Simulation summary

| formula | space group | theory | V/N [Å3/atom] | expt. |
|---|---|---|---|---|
| ordered In0.4Ga0.6Sb | No. 160 | PBEsol | 31.0 | - |
| rock-salt MgS | Fm-3m | PBE+D3(BJ) | 17.6 | volume 17.61 Å³/atom (diffraction) |